{"compound": "Ag3CsSe2", "space_group": "C2/m, no. 12", "method": "r2SCAN+D3(BJ)-ATM", "theoretical largest gap near EF [eV]": 0.520, "theoretical HOMO-LUMO gap [eV]": 0.520}
{"compound": "In5AlP4As2", "space_group": "Pm", "system": "Hg substituting for Al, 1 in 4", "method": "HSE06", "theoretical largest gap near EF [eV]": 1.165, "theoretical HOMO-LUMO gap [eV]": 0.000}
{"compound": "NiBaO3", "space_group": "P6_3mc, no. 186", "system": "Ni-site Si, 1 out of 6", "method": "PBEsol", "theoretical largest gap near EF [eV]": 1.244, "theoretical HOMO-LUMO gap [eV]": 1.244}
{"compound": "PdSiS3", "space_group": "C2/m, no. 12", "system": "Pd-site Bi, 1 out of 6", "method": "HSE06", "remark": "doubtful: a hybrid seldom loses a moment, so this one has probably kept a false state from its start", "theoretical largest gap near EF [eV]": 1.590, "theoretical HOMO-LUMO gap [eV]": 0.000, "total spin moment ms of the cell [μB]": 0.000, "maximum site-projected spin moment [μB]": 0.000}
{"compound": "PtS", "space_group": "P4_2/m, no. 84", "system": "Pt-site Si (site 3 of 3), 1 out of 16", "method": "HSE06", "theoretical largest gap near EF [eV]": 0.404, "theoretical HOMO-LUMO gap [eV]": 0.233, "observed": "undoped PtS (P42/mmc): optical gap = 0.8 eV (300 K, direct)"}
{"compound": "In5GaP2Sb4", "space_group": "Pmm2", "method": "HSE06", "theoretical largest gap near EF [eV]": 0.280, "theoretical HOMO-LUMO gap [eV]": 0.280}
{"compound": "YGaAl6N8", "space_group": "P-42m", "system": "neutral Al vacancy (site 2 of 3), 32-atom cell", "method": "r2SCAN+D3(BJ)", "theoretical largest gap near EF [eV]": 1.891, "theoretical HOMO-LUMO gap [eV]": 0.000}
{"compound": "zinc-blende InAs", "space_group": "F-43m", "system": "Zr substituting for In, 1 in 27", "method": "HSE06", "theoretical largest gap near EF [eV]": 0.537, "theoretical HOMO-LUMO gap [eV]": 0.000, "observed": "undoped InAs (F-43m): band gap = 0.35 eV (298 K)"}
{"compound": "cubic CaSiO3 perovskite", "system": "Ca-site Ta, 1 out of 8", "method": "N12", "remark": "doubtful: the moment doesn't fit the electron count, so bands are partly filled on this k-mesh", "theoretical largest gap near EF [eV]": 3.938, "theoretical HOMO-LUMO gap [eV]": 0.000}
{"compound": "Hf5SSe9", "space_group": "P1, no. 1", "system": "Se-site Te (site 7 of 9), 1 out of 18", "method": "TASK", "theoretical largest gap near EF [eV]": 1.234, "theoretical HOMO-LUMO gap [eV]": 1.234}
{"compound": "Ga4NPAs2", "space_group": "P-4m2, no. 115", "method": "HISS", "theoretical largest gap near EF [eV]": 1.170, "theoretical HOMO-LUMO gap [eV]": 1.170}
{"compound": "GaTiF5", "space_group": "C2/c, no. 15", "method": "r2SCAN", "remark": "doubtful", "theoretical largest gap near EF [eV]": 1.913}
{"compound": "BeAs2", "space_group": "P2_1/c, no. 14", "system": "neutral As vacancy defect (site 1 of 4), simulation box of 48 atoms", "method": "HSE06", "theoretical largest gap near EF [eV]": 0.529, "theoretical HOMO-LUMO gap [eV]": 0.000}
{"compound": "WYN3", "space_group": "R3c, no. 161", "system": "N-site O, 1 out of 24", "method": "HSE06", "remark": "doubtful: the cell isn't fully relaxed", "theoretical largest gap near EF [eV]": 0.921, "theoretical HOMO-LUMO gap [eV]": 0.000}
{"compound": "Rb3FrTe2", "space_group": "P-4m2, no. 115", "system": "Te-site P, 1 out of 8", "method": "HSE06", "theoretical largest gap near EF [eV]": 1.355, "theoretical HOMO-LUMO gap [eV]": 1.355, "total spin moment ms of the cell [μB]": 1}
{"compound": "GaAl3N4", "space_group": "I-42m", "system": "neutral Al-on-Ga antisite, 40-atom cell", "method": "PBEsol", "theoretical largest gap near EF [eV]": 3.250, "theoretical HOMO-LUMO gap [eV]": 3.250, "observed": "GaAl3N4 (alloy, P63mc): band gap = 5.2 eV (film, doped, 295 K, photoluminescence)"}